{"compound": "B2 RuSi", "method": "r²SCAN", "average volume per atom [Å³ per atom]": 12.4}
{"compound": "Ca5Cr2BiO10", "space_group": "I4/mmm", "method": "PBE+U", "average volume per atom [Å³ per atom]": 13.2}
{"compound": "CoScSi", "space_group": "Pnma, #62", "method": "GGA-PBE", "average volume per atom [Å³ per atom]": 14.6}
{"compound": "Mg2CdZnS4", "space_group": "Cm", "method": "DFT-LDA", "average volume per atom [Å³ per atom]": 21.9}
{"compound": "PbSn4Ge3", "space_group": "P3m1, #156", "method": "GFN1-xTB (tight binding)", "average volume per atom [Å³ per atom]": 30.5}
{"compound": "bcc Sn", "system": "pressure: 0.5 GPa", "method": "MS2", "average volume per atom [Å³ per atom]": 25.5, "lab value": "Sn (I41/amd) at ambient pressure: volume 27.05 Å³/atom (diffraction)"}
{"compound": "Ni4Si3Ge", "space_group": "Pm, #6", "system": "(010)-plane biaxial strain: -2.25%", "method": "PET-OMat-S (machine-learned potential)", "average volume per atom [Å³ per atom]": 12.4}
{"compound": "RuNiPt2", "space_group": "P4/mmm", "method": "LAK", "average volume per atom [Å³ per atom]": 14.3}
{"compound": "NiCo2RuSi8", "space_group": "Cm, #8", "system": "pressure: 12 GPa", "method": "optB88-vdW", "average volume per atom [Å³ per atom]": 12.8}
{"compound": "CdSn2CaO4", "space_group": "Pm, #6", "method": "MACE-MPA-0 (machine-learned potential)", "average volume per atom [Å³ per atom]": 18.7}
{"compound": "YCo3", "space_group": "R-3m", "system": "-0.8% biaxial strain in the (0001) plane", "method": "PET-OMat-S (machine-learned potential)", "average volume per atom [Å³ per atom]": 14.2, "lab value": "unstrained YCo3 (R-3m): volume 14.79 Å³/atom (diffraction)"}
{"compound": "Zr4SSe5Te2", "space_group": "Pm, #6", "method": "PBE+D3(BJ)", "average volume per atom [Å³ per atom]": 25.2}
{"compound": "NbVCa2O6", "space_group": "P2_1/m, #11", "method": "PBE+U", "average volume per atom [Å³ per atom]": 12.2}
{"compound": "InCaAs", "space_group": "P-62m, #189", "method": "PET-OMAD-S (machine-learned potential)", "average volume per atom [Å³ per atom]": 24.5}
{"compound": "AcN", "space_group": "P6_3mc, #186", "system": "(0001)-plane biaxial strain: +0.75%", "method": "r²SCAN", "average volume per atom [Å³ per atom]": 25.0}
{"compound": "ZrHfRu4Si4", "space_group": "P4/mmm, #123", "method": "BLYP", "average volume per atom [Å³ per atom]": 16.4}
{"compound": "GeBi2S2Te2", "space_group": "I-4m2, #119", "system": "pressure: 4 GPa", "method": "r2SCAN+rVV10", "average volume per atom [Å³ per atom]": 27.5}
{"compound": "Co3YB2", "space_group": "P6/mmm, #191", "system": "(0001)-plane biaxial strain: +1%", "method": "PET-OMat-S (machine-learned potential)", "average volume per atom [Å³ per atom]": 11.0, "lab value": "unstrained Co3YB2 (P6/mmm): volume 11.01 Å³/atom (diffraction)"}
{"compound": "PtAgCuAl", "space_group": "Pmmm", "system": "+0.5% uniaxial strain along [010]", "method": "EAM (force field)", "remark": "doubtful: it relaxed to a cell whose proportions differ from the given one's by over 8%", "average volume per atom [Å³ per atom]": 14.6}
{"compound": "Bi2Te3-type In2Te3", "space_group": "R-3m, #166", "method": "r2SCAN+D3(BJ)", "average volume per atom [Å³ per atom]": 30.9, "lab value": "In2Te3 (F-43m): volume 35.18 Å³/atom (diffraction)"}
{"compound": "NaKSe", "space_group": "F-43m, #216", "method": "PBE+D3(BJ)+SOC", "average volume per atom [Å³ per atom]": 31.2, "lab value": "NaKSe (Pnma): volume 28.00 Å³/atom (diffraction)"}
{"compound": "Si4CSn3", "space_group": "Pm, #6", "system": "+2.4% [100] uniaxial strain", "method": "GGA-PBEsol", "average volume per atom [Å³ per atom]": 21.8}
{"compound": "Fe3Mn2", "space_group": "Fmmm, #69", "system": "(001)-plane biaxial strain: -3.6%", "method": "MACE-MPA-0 (machine-learned potential)", "average volume per atom [Å³ per atom]": 10.5}
{"compound": "BiAuTe2", "space_group": "P3m1, #156", "method": "GGA-PBEsol", "average volume per atom [Å³ per atom]": 35.5}
{"compound": "NiCo2V3Si3", "space_group": "P3m1, #156", "method": "GGA-PBE", "average volume per atom [Å³ per atom]": 13.6}
{"compound": "YScInN3", "space_group": "Cmcm", "method": "GGA-PBE", "average volume per atom [Å³ per atom]": 13.2}
{"compound": "InPGe", "space_group": "P6_3/mmc, #194", "method": "PET-OMat-S (machine-learned potential)", "remark": "doubtful: it relaxed to a cell whose proportions differ from the given one's by over 8%", "average volume per atom [Å³ per atom]": 23.0}
{"compound": "hcp Fe", "space_group": "P6_3/mmc, #194", "method": "DFT-LDA", "average volume per atom [Å³ per atom]": 9.6, "lab value": "Fe (Im-3m): volume 11.84 Å³/atom (diffraction)"}
{"compound": "Ga3InP2As2", "space_group": "Amm2, #38", "method": "PBE+D3(BJ)", "average volume per atom [Å³ per atom]": 23.0}
{"compound": "TiIrSi2", "space_group": "P21/m", "method": "GGA-PBEsol", "average volume per atom [Å³ per atom]": 14.0}
{"compound": "Al3PAs2", "space_group": "I-4m2, #119", "method": "PET-OMat-S (machine-learned potential)", "average volume per atom [Å³ per atom]": 22.6}
{"compound": "Au2LiK", "space_group": "P4/mmm, #123", "system": "pressure: 2 GPa", "method": "GGA-PBE", "average volume per atom [Å³ per atom]": 20.7}